We ran r2SCAN on a neutral K monovacancy (VK) in B1 potassium hydride (potassium-rich, 32 atoms/cell) and found that its formation enthalpy is 3.50 eV.

We ran LAK on a (010) slab of Ba₃MgGe₂ [Ibam] (23.0 Å thick) and found that its CBM depth below vacuum is 1.81 eV.

We ran PBEsol on Pu₂Ir [P31m] and found that its a is 7.477 Å and its lattice constant c is 4.120 Å.

We ran PBEsol on a neutral F monovacancy (VF) in SrSnF₆ [P312] (24-atom host supercell) and found that its net μ_spin per cell is 1 μB and its highest spin moment of any atom is 0.153 μB.

We ran LDA on Ti₂PdSiGe [Pmc2₁] and found that its volume per atom is 14.7 Å^3/atom.

We ran r2SCAN on a neutral Rh monovacancy (VRh) (site 1 of 3) in Rh₅NiAl₄ [P4/mmm] (40-site supercell, all Δμ = 0 relative to the elemental phases) and found that its formation enthalpy is 2.65 eV.

When a (110) slab of CdSn₃Se₄ [P4/mmm] (8.8 Å thick) is calculated with BLYP (remark: doubtful: it includes the strain energy of another functional's geometry), the surface energy σ is 0.14 J m-2.

When a (010) slab of BaMgF₄ (barium magnesium fluoride) [Cmc2₁] (7.3 Å thick) is calculated with PBEsol, the ionisation energy is 8.26 eV.

When Ti₃TaC₂N₂ [R3̄m] is calculated with SevenNet-l3i5 (machine-learned potential), the volume per atom is 10.2 Å^3/atom.

When a neutral native Cl interstitial (Clᵢ) in Na₃LuCl₆ [R3̄] (30-atom host supercell) is calculated with HSE06, the net μ_spin per cell is 1 μB and the highest spin moment of any atom is 0.387 μB.

When the (10-10) surface of NbMoCo4 [P-3m1] (4.0 Å film) is calculated with LDA+SOC (remark: doubtful), the work function φ is 4.52 eV.

When Zn replacing Ga (ZnGa) (site 3 of 5) in Ga₇BAs₄Sb₄ [Amm2] (sublattice concentration 1/14) is calculated with r2SCAN, the substitution energy is 0.35 eV.

When BaBiSbB₂O₇ [R3] is calculated with HSE06, the electron band mass is 0.60 m0.

We ran PBEsol on a (110) slab of Sr₄RhAg [C2/c] (14.3 Å thick) and found that its N(E) within ~0.2 eV of EF is 0.651 states/eV per atom.

We ran PBEsol on Ce substituting for Ba in Ruddlesden-Popper Ba2ZrO4 [I4/mmm] (1 in 10) (remark: doubtful: the moment doesn't fit the electron count, so bands are partly filled on this k-mesh) and found that its net μ_spin per cell is 1.11 μB and its highest spin moment of any atom is 0.910 μB.

When a neutral Cu monovacancy (VCu) in CaCuBN [P4/nmm] (32-atom host supercell) is calculated with r2SCAN, the avg. 1NN radial relaxation around the defect (+ outward, − inward) is 0.057 Å and the largest atomic shift in the host crystal is 0.176 Å.

We ran PBEsol on Ti substituting for V in scheelite-type ScVO4 [I41/a] (1 in 8) (remark: doubtful) and found that its net μ_spin per cell is 0.447 μB and its highest spin moment of any atom is 0.029 μB.

We ran HSE06 on Pd₃CuZn [Cmcm] (remark: doubtful) and found that its N(E) within ~0.2 eV of EF is 0.267 states/eV per atom.

We ran HSE06 on a (110) slab of PdAuIn₂ [P4/mmm] (7.0 Å thick) (remark: doubtful) and found that its work function φ is 4.48 eV.

We ran r2SCAN on the (100) surface of V2Ni13 [P-1] (8.5 Å film) and found that its work function φ is 4.65 eV.

We ran r2SCAN on a neutral Ge monovacancy (VGe) in half-Heusler NbCoGe (48-atom host supercell) and found that its computed largest spacing between adjacent energy levels near the Fermi level is 0.372 eV and its computed electronic gap between occupied and empty levels is 0.000 eV.

We ran PBEsol on Ta₅Ru₆Cu [Immm] (remark: without LO-TO splitting) and found that its highest phonon wavenumber at q = 0 (without LO–TO splitting) is 220 cm⁻¹.

When a neutral Mo interstitial in TaMoS2Se2 [P3m1] (36-atom cell) is calculated with r²SCAN+rVV10 (remark: doubtful: the cells may differ in a second way, such as a distortion that only some of them made, so their differences needn't come from the stated change), the N(E) within ~0.4 eV of EF is 0.402 states/eV per atom.

When a neutral Mg vacancy in MgIn2Se4 [P-42m] (28-atom cell) is calculated with PBEsol, the net μ_spin per cell is 2 μB and the highest spin moment of any atom is 0.330 μB.

We ran r2SCAN on a neutral Te monovacancy (VTe) (site 2 of 5) in a sheet of BiSb₃SeTe₅ (20-site supercell, all Δμ = 0 relative to the elemental phases) (remark: doubtful: it includes the strain energy of another functional's geometry) and found that its formation enthalpy is 1.71 eV.

When the (100) surface of AgInS2 [Pmn21] (6.2 Å film) is calculated with PBEsol, the ionisation energy is 5.68 eV.

When ZrPtZn₂ [F4̄3m] is calculated with PBEsol, the lowest optical-branch frequency at the BZ center (negative for an imaginary mode) is 110.3 cm⁻¹.

Experimentally, LaAuIn (P-62m) has a volume of 24.79 Å³/atom (diffraction). When LaAuIn [Pnma] is calculated with PBEsol, the volume per atom is 24.7 Å^3/atom.

We ran r²SCAN+rVV10 on a neutral N-on-C antisite in a sheet of CoC4N2H4Cl2 (26-atom cell) and found that its net μ_spin per cell is 7 μB and its highest spin moment of any atom is 2.624 μB.

When Sb replacing Bi (SbBi) (site 1 of 2) in Ni₂InBi [P6̄m2] (sublattice concentration 1/9) is calculated with LDA (remark: doubtful: it includes the strain energy of another functional's geometry), the substitution energy is -0.70 eV.

We ran LDA on a (100) slab of BaNiGe [Pnma] (8.8 Å thick) and found that its work function φ is 3.13 eV.

When Ti₂Mo₂N₃ [I4/mmm] is calculated with SevenNet-l3i5 (machine-learned potential), the heat of formation is -1.04 eV/atom.